First-principles data

monoclinic Ag2Sn5 (space group C2/m, monoclinic) (using the Ag2In5 cell parameters) was studied in OFR2 (remark: doubtful), where its density of states within about 0.2 eV of the Fermi level equals 0.417 states/eV per atom. monoclinic Nb2Mo5 (space group C2/m, monoclinic) (under biaxial strain of +1.5% in the (001) plane) was studied in DFT (r2SCAN), where its density of states within about 0.2 eV of the Fermi level equals 0.499 states/eV per atom, its energy relative to the unstrained cell equals 9.895 meV/atom and its mean in-plane stress, positive in tension equals 6.384 GPa. Within WC, hexagonal InSH (space group P-6m2, hexagonal) is found to have a density of states within about 0.2 eV of the Fermi level of 0.310 states/eV per atom and a mean Fermi velocity of 5.349 10⁵ m/s. Within v2-sregTM, K2NiF4-type Sr2MoO4 ([110], [001] shear strain component = +3.6%) is found to have a density of states within about 0.2 eV of the Fermi level of 0.361 states/eV per atom. tetragonal HfV3 (space group P4/nmm, tetragonal) was studied in AM05, where its density of states within about 0.2 eV of the Fermi level equals 1.506 states/eV per atom. Within SCAN, rhombohedral Rb2KHg3Bi2 (space group R-3m, rhombohedral) (using the Rb2KAu3Bi2 cell parameters) is found to have a density of states within about 0.2 eV of the Fermi level of 0.701 states/eV per atom. Within HSE12, TiCuGa2 (space group Cmcm) is found to have a density of states within about 0.2 eV of the Fermi level of 0.340 states/eV per atom. hexagonal FeB (iron monoboride) (space group P-6m2, hexagonal) (+0.75% [1-100] uniaxial strain) was studied in r2SCAN+rVV10, where its density of states within about 0.2 eV of the Fermi level equals 0.405 states/eV per atom, its mean Fermi velocity equals 3.929 10⁵ m/s, its energy relative to the unstrained cell equals 0.563 meV/atom and its uniaxial stress, positive in tension equals 3.029 GPa. hexagonal Hf3Zr3FeBi2 (space group P-62m, hexagonal) was studied in DFT (LDA), where its density of states within about 0.2 eV of the Fermi level equals 0.955 states/eV per atom. Within WC, tetragonal BeNi2Si (space group P4/mmm, tetragonal) is found to have a density of states within about 0.2 eV of the Fermi level of 0.436 states/eV per atom and a mean Fermi velocity of 6.321 10⁵ m/s. rock-salt InP (space group Fm-3m) was studied in r2SCAN-L, where its density of states within about 0.2 eV of the Fermi level equals 0.544 states/eV per atom and its mean Fermi velocity equals 6.511 10⁵ m/s. Within r2SCAN+D3(BJ), trigonal WHf2S4Se2 (space group P3m1, trigonal) is found to have a density of states within about 0.2 eV of the Fermi level of 0.199 states/eV per atom. orthorhombic YZn2Al (space group Cmcm, orthorhombic) was studied in TM, where its density of states within about 0.2 eV of the Fermi level equals 0.314 states/eV per atom. Within AM05, orthorhombic Ni3Te2 (space group Cmcm, orthorhombic) is found to have a density of states within about 0.2 eV of the Fermi level of 0.720 states/eV per atom. tetragonal Y4Au3Zn (space group P4/mmm, tetragonal) (-3% (001) biaxial strain, out-of-plane dimension fixed) was studied in hybrid DFT (HSE06), where its density of states within about 0.2 eV of the Fermi level equals 0.455 states/eV per atom, its energy relative to the unstrained cell equals 26.65 meV/atom and its mean in-plane stress, positive in tension equals -6.500 GPa. tetragonal TlCuGa2Te4 (space group I-42m, tetragonal) was studied in DFT (r2SCAN), where its density of states within about 0.2 eV of the Fermi level equals 0.497 states/eV per atom. rhombohedral Co5Pd3 (space group R3m, rhombohedral) (ferromagnetically ordered) was studied in r2SCAN+rVV10, where its density of states within about 0.2 eV of the Fermi level equals 0.841 states/eV per atom, its spin polarisation near the Fermi level equals -66.69 % and its largest spin moment on one atom equals 2.162 μB. tetragonal RuCo4Al5 (space group P4/mmm, tetragonal) was studied in DFT (PBEsol), where its density of states within about 0.2 eV of the Fermi level equals 0.386 states/eV per atom, its shear modulus (Hill average) equals 124.9 GPa, its Young's modulus (Hill average) equals 309.3 GPa, its elastic constant C11 equals 324.6 GPa, its elastic constant C12 equals 131.0 GPa and its elastic constant C13 equals 130.6 GPa. Within DFT (LDA), YFe2N6 (space group P6/mmm) (remark: doubtful) is found to have a density of states within about 0.2 eV of the Fermi level of 0.278 states/eV per atom. rock-salt indium(II) telluride was studied in WC+SOC, where its density of states within about 0.2 eV of the Fermi level equals 0.459 states/eV per atom and its mean Fermi velocity equals 10.12 10⁵ m/s. In experiments on Fe3Sn2 (R-3m) at ambient pressure, the ordered moment is 2.1 μB (single crystal, for Fe, 5 K, saturation magnetization per Fe). rhombohedral Fe3Sn2 (space group R-3m, rhombohedral) (under 4.5 GPa pressure) was studied in DFT (PBEsol), where its density of states within about 0.2 eV of the Fermi level equals 0.653 states/eV per atom, its spin polarisation near the Fermi level equals 1.69 % and its largest spin moment on one atom equals 2.004 μB. Within DFT (r2SCAN), monoclinic Sr2LaWO6 (space group C2/m, monoclinic) (under biaxial strain of -1% in the (001) plane) is found to have a density of states within about 0.2 eV of the Fermi level of 0.432 states/eV per atom, an energy relative to the unstrained cell of 1.555 meV/atom and a mean in-plane stress, positive in tension of -1.612 GPa. Within DFT (r2SCAN), orthorhombic Ni2PtAl5 (space group Imm2, orthorhombic) is found to have a density of states within about 0.2 eV of the Fermi level of 0.265 states/eV per atom. Measurements on MnTe2 (pyrite, Pa-3) find an ordered moment of 5 μB (for Mn). Within r2SCAN+rVV10, trigonal MnTe2 (manganese ditelluride) (space group P-3m1, trigonal) is found to have a density of states within about 0.2 eV of the Fermi level of 0.401 states/eV per atom, a mean Fermi velocity of 6.191 10⁵ m/s, a spin polarisation near the Fermi level of 65.83 %, a largest spin moment on one atom of 3.679 μB and an energy relative to the R-3m structure of -6.04 meV/atom. Within DFT (LDA), Fe3Al2Sn (space group P-3m1) is found to have a density of states within about 0.2 eV of the Fermi level of 1.020 states/eV per atom, a spin polarisation near the Fermi level of -43.91 %, a shear modulus (Hill average) of 108.9 GPa, a Young's modulus (Hill average) of 276.7 GPa, an elastic constant C11 of 360.8 GPa and an elastic constant C12 of 129.9 GPa. Within vdW-DF-cx, monoclinic InPbS3 (space group C2/m, monoclinic) is found to have a density of states within about 0.2 eV of the Fermi level of 0.118 states/eV per atom. Within r2SCAN+SOC, orthorhombic Nb2Pd4InGa (space group Pmmm, orthorhombic) is found to have a density of states within about 0.2 eV of the Fermi level of 0.610 states/eV per atom. tetragonal CdCuZn2Se4 (space group I-42m, tetragonal) (using the MgCuZn2Se4 cell parameters) was studied in TASK, where its density of states within about 0.2 eV of the Fermi level equals 0.593 states/eV per atom. cubic La6In2N (space group Fm-3m, cubic) was studied in v2-sregTM, where its density of states within about 0.2 eV of the Fermi level equals 0.899 states/eV per atom. tetragonal Ta8Si (space group I4/mmm, tetragonal) was studied in hybrid DFT (HSE06), where its density of states within about 0.2 eV of the Fermi level equals 0.609 states/eV per atom. Within HSE03+SOC, tetragonal Au5Zn3 (space group P4/mmm, tetragonal) (+1.5% (001) biaxial strain, out-of-plane dimension fixed) is found to have a density of states within about 0.2 eV of the Fermi level of 0.200 states/eV per atom. cubic Hf6AlGaN (space group F-43m, cubic) (using the Hf6InGaN cell parameters) was studied in DFT (r2SCAN), where its density of states within about 0.2 eV of the Fermi level equals 0.828 states/eV per atom.